Calculated properties

chalcopyrite magnesium germanium diarsenide
functional: r2SCAN meta-GGA
r2SCAN phonon thermal conductivity in the a direction at 300 K from Boltzmann transport theory: 15.28 W/(m K)
r2SCAN lattice thermal conductivity κ_L in the b direction at 300 K from the phonon Boltzmann equation: 15.28 W/(m K)
r2SCAN BTE lattice thermal conductivity along c at 300 K: 17.16 W/(m K)
Λ_50 at 300 K (phonon BTE, r2SCAN): 171.3 nm
direction-averaged phonon thermal conductivity of the isotopically pure crystal at 300 K from the Boltzmann transport equation with r2SCAN: 16.27 W/(m K)
four-phonon contribution to the total scattering rate of heat-carrying phonons at 300 K (r2SCAN): 9.5 %

Ag2CrF8 (space group P-1), (110) surface
functional: r2SCAN meta-GGA
surface energy γ: 0.28 J/m²

BaLa2Fe2O7 (space group I4/mmm)
functional: r2SCAN meta-GGA
mass per unit volume: 6.61 g/cm^3
ΔE vs. competing phases: -10 meV per atom
cohesive energy E_c: 6.09 eV atom⁻¹

TiV2O4 (space group Cmmm, #65), temperature: 300
functional: Boltzmann equation in r2SCAN+U
remark: without scattering by spins
directionally averaged κ_L at 300 K (BTE, r2SCAN+U): 13.59 W/(m K)
minimum over directions of the lattice thermal conductivity κ_l at 300 K from Boltzmann transport using r2SCAN with a Hubbard U correction: 8.73 W/(m K)
κ_L,max/κ_L,min at 300 K from the r²SCAN+U phonon BTE: 2.49

tavorite iron(III) sulfate fluoride (space group C2/c, #15)
functional: r2SCAN+U
maximum on-site magnetic moment: 4.04 μB
saturation magnetization: 0.00 T
energy gain of the FM state over the most stable alternative spin configuration: -62 meV per magnetic atom
experimental value: ordered moment 4.32 μB (for Fe, 2 K, neutron powder diffraction)

SrPd3O6 (space group Cmmm)
functional: r2SCANh
volume per atom: 11.9 A^3/atom

TmCu4Ag (space group F-43m, #216)
functional: r2SCAN meta-GGA
volume per atom: 14.5 A^3/atom

BaY3F11 (space group P-1, #2)
functional: r2SCAN meta-GGA
calculated min. direct gap: 8.01 eV

Ba3Ge2N2 (space group P21/m), (20-1) surface
functional: r2SCAN+rVV10
surface energy γ: 0.67 J/m²

YPb3 (space group Pm-3m, #221)
functional: Meep, on r2SCAN+rVV10
extinction ratio of the wire-grid polariser at a wavelength of 365 nm: 26.5 dB
optical transmission through the wire-grid polarizer (WGP) at 365 nm: 70 %

CuV2O6 (copper(II) metavanadate) (space group P-1, #2)
functional: HSE06 hybrid DFT
remark: without scattering by spins
κ_L along a at 300 K (HSE06, BTE): 6.12 W/(m K)
bb component of the lattice thermal conductivity tensor at 300 K (BTE with HSE06 force constants): 4.30 W/(m K)
lattice thermal cond. κ_latt ∥ c (T = 300 K, HSE06, Boltzmann eq.): 3.85 W/(m K)
average isotopically pure lattice thermal conductivity at 300 K (BTE, HSE06): 4.48 W/(m K)
HSE06 BTE lattice thermal conductivity κ_L in the best-conducting direction at 300 K: 6.51 W/(m K)

SrBiO3 (space group R3)
functional: derived from AMSET without the carriers' screening of phonons (r2SCAN's bands fitted to HSE06's, with spin-orbit coupling), and from the phonons' Boltzmann equation (r2SCAN)
ZT_max (n-type, T = 900 K, κ_ph scaled from 300 K): 0.0339

Y7Pt2Se2 (space group Imm2, #44)
functional: r2SCAN+rVV10
remark: without scattering by electrons; metallic, and in good metals electrons carry most of the heat; the lattice part leaves out scattering by electrons, so may be too high
r2SCAN phonon thermal conductivity in the a direction at 300 K from Boltzmann transport theory: 1.83 W/(m K)
r2SCAN lattice thermal conductivity κ_L in the b direction at 300 K from the phonon Boltzmann equation: 1.21 W/(m K)
r2SCAN BTE lattice thermal conductivity along c at 300 K: 1.04 W/(m K)
direction-averaged phonon thermal conductivity of the isotopically pure crystal at 300 K from the Boltzmann transport equation with r2SCAN: 1.37 W/(m K)
r2SCAN-BTE phonon thermal conductivity at 300 K, maximised over all directions: 1.83 W/(m K)

B2 LaCd
functional: r2SCAN meta-GGA
magnetic moment: 0.23 μB/atom

Hf2MoAl3 (space group R-3m, #166), (02-21) slab
functional: r2SCAN meta-GGA
surface energy γ: 2.01 J/m²

TiGeTe6 (space group C2/m)
functional: r2SCAN+rVV10
volume per atom: 29.8 A^3/atom

Au2ZnAl2 (space group Pmmn, #59), (001) slab
functional: r2SCAN meta-GGA
E_vac − E_F: 4.29 eV

B2S3 (diboron trisulfide) (space group P21/c, #14)
functional: r2SCAN+rVV10
magnetic moment: 0.00 μB/atom

ordered Mg0.25Cd0.25Zn0.5Te (space group I-42m, #121)
functional: r2SCAN+rVV10
magnetic moment: 0.00 μB/atom

BaLa3Te4 (space group R-3m, #166)
functional: r2SCAN+rVV10, for the best-conducting or the mean polarisation
remark: above a zero of ε1 at 1.58 eV that is too damped to count
first plasmon energy E_p (best-conducting or mean polarisation): 10.94 eV

Zr5C4N (space group R-3m, #166)
functional: r2SCAN meta-GGA
bulk elastic modulus: 235 GPa

Cs3YF6 (space group I4/mmm)
functional: rev-vdW-DF2
magnetic moment: 0.00 μB/atom

CaY2Te4 (space group P2/m, #10)
functional: r2SCAN's bands fitted to HSE06's (with spin-orbit coupling)
E_CBM − E_VBM of the bands used (HSE06+SOC): 0.90 eV

Y2TiN2 (space group R-3m, #166)
functional: r2SCAN meta-GGA
mass per unit volume: 5.35 g/cm^3
ΔE vs. competing phases: 241 meV per atom
cohesive energy E_c: 5.87 eV atom⁻¹
DOS(E_F): 0.24 per eV per atom